According to DFT-r2SCAN, MnRe7B8 [Cm] (on the lattice of MnFe7B8) has a density of states within about 0.4 eV of the Fermi level of 0.403 states/eV per atom. At the DFT-HSE06 level, triclinic CaAg2GeSSe3 [P1, no. 1] shows a calculated smallest direct gap of 0.721 eV. According to r2SCAN+rVV10, orthorhombic BaCuO2 [Cmmm, no. 65] ([010] axis strained uniaxially by +1.6%) has an energy relative to the unstrained cell of 2.767 meV/atom and a uniaxial stress, positive in tension of 3.675 GPa. According to rVV10, C6H5FN2S2 [P21/c] has a bulk modulus of 14 GPa. At the M06-SX level, α-Zn2V2O7 (pressurized to 1.5 GPa) shows a calculated band gap of 4.52 eV. At the PET-MAD-S 1.6 (machine-learned potential) level, Li2InBS4 [Ama2] shows a formation energy of -0.99 eV/atom. At the DFT-r2SCAN level, orthorhombic MnNi2Al [Cmmm, no. 65] (at the lattice parameters of MnPt2Al) shows a magnetic moment of 1.23 μB/atom. At the DFT-PBEsol level, orthorhombic Co3PtPdNi7 [Fmmm, no. 69] shows a volume of 11.2 Å³/atom. According to DFT-r2SCAN, orthorhombic In2AlBSb4 [Amm2, no. 38] has a reflectance at 589 nm of 37.92 %, a refractive index at 589 nm of 3.997, an extinction coefficient at 589 nm of 0.885, a refractive index at 193 nm of 0.885 and an extinction coefficient at 193 nm of 2.264. According to OFR2, NbW3S3Se5 [P3m1] (at 1 GPa) has a density of states within about 0.4 eV of the Fermi level of 0.229 states/eV per atom. At the HSE06+D3 level, monoclinic KSbI4 [C2/m, no. 12] ((100) in-plane biaxial strain of -0.75%) shows a volume of 43.9 Å³/atom. In experiments on unstrained CaF2 (Fm-3m), the smallest direct gap is 12.1 eV (far-UV reflectance). According to DFT-PBEsol, cubic CaF2 ((110)-plane biaxial strain: +3%, cell clamped out of plane) has a calculated smallest direct gap of 7.107 eV. According to PBEsol+D3(BJ), tetragonal Au2CdSnS4 [I-42m, no. 121] has a formation energy of -0.24 eV/atom. According to BLYP, rhombohedral CuGaSi2O6 [R3, no. 146] ((0001) in-plane biaxial strain of -1%) has a volume of 9.6 Å³/atom. At the DFT-r2SCAN level, orthorhombic Sc2BiSbO8 [Cmmm, no. 65] shows a lattice constant a of 6.675 Å, a lattice constant b of 6.933 Å, a lattice constant c of 6.444 Å, a density of 6.110 g/cm³ and a mean distance to the nearest neighbour of 2.023 Å. At the r2SCAN+rVV10 level, cubic C4H12Br4FeP [F-43m, no. 216] shows a largest spin moment on one atom of 3.860 μB. At the DFT-PBEsol level, monoclinic Li2CdTe2 [P2_1/m, no. 11] (pressurized to 1 GPa) shows a volume of 24.9 Å³/atom. According to DFT-PBEsol, La2ZnSb4 [P-4m2] (on the lattice of Y2ZnSb4) has a calculated band gap of 0.00 eV. According to PET-OMat-S (machine-learned potential), In3GaS4Te2 [Cm] has a lowest optical phonon at the zone centre (negative if imaginary) of 27.00 cm⁻¹. According to DFT-r2SCAN, orthorhombic Mo2RhPt [Cmmm, no. 65] has a transverse speed of sound in a polycrystal of 3.418 km/s and an elastic Debye temperature of 460.6 K. At the DFT-r2SCAN level, tetragonal Ta2Nb3 [I4/mmm, no. 139] shows a density of 11.79 g/cm³, a mean distance to the nearest neighbour of 2.856 Å, a lattice constant a of 3.307 Å, a lattice constant c of 16.50 Å and a mean distance from the Nb site to its first shell of neighbours of 3.008 Å. According to SevenNet-0 (machine-learned potential), tetragonal NbNi8 [I4/mmm, no. 139] (remark: without LO-TO splitting) has a highest zone-center phonon of 268 cm-1. At the DFT (LDA) level, tetragonal CdSn2S3 [I4/mmm, no. 139] (I4mm configuration) shows a density of states within about 0.4 eV of the Fermi level of 0.088 states/eV per atom. According to DFT-HSE06, Ru2As3N [Pm] (remark: doubtful) has a calculated smallest direct gap of 1.032 eV. According to r2SCAN+D3(BJ), triclinic C4H9NO2Se [P-1, no. 2] ([010] axis strained uniaxially by +0.5%) (remark: doubtful) has a hole mass (harmonic mean over directions) of 2.652 m_e. According to DFT-PBEsol, orthorhombic CuNiSbS3 [P2_12_12_1, no. 19] ((001) in-plane biaxial strain of +0.5%) has a volume of 17.9 Å³/atom. According to vdW-DF-C09, cubic Li2MoSe4 [Fd-3m, no. 227] has a hole mass (harmonic mean over directions) of 0.371 m_e, a shear modulus (Hill average) of 15.39 GPa, a Young's modulus (Hill average) of 39.48 GPa, an elastic constant C11 of 56.08 GPa and an elastic constant C12 of 17.39 GPa. At the PET-MAD-S 1.6 (machine-learned potential) level, Ta2GaC MAX phase [P6_3/mmc, no. 194] ((0001) in-plane biaxial strain of +2%) shows an energy relative to the unstrained cell of 8.087 meV/atom and a mean in-plane stress, positive in tension of 4.198 GPa. According to PET-OMat-S (machine-learned potential), tetragonal La3FeSn [P4mm, no. 99] has a formation energy of -0.36 eV/atom. At the DFT-r2SCAN level, Y3Pd2Mg4 [C2/m] (on the lattice of Y3Pd2Zn4) shows a mean distance to the nearest neighbour of 2.705 Å and a mean distance from the Mg site to its 3 nearest neighbours of 2.637 Å. At the r2SCAN+D3(BJ) level, TiSHCl [R3m] (on the lattice of ZrSHCl) shows a calculated smallest direct gap of 1.231 eV. According to PBEsol+DMFT, tetragonal Sc2Rh4TlAl [P4/mmm, no. 123] has a calculated band gap of 0.00 eV.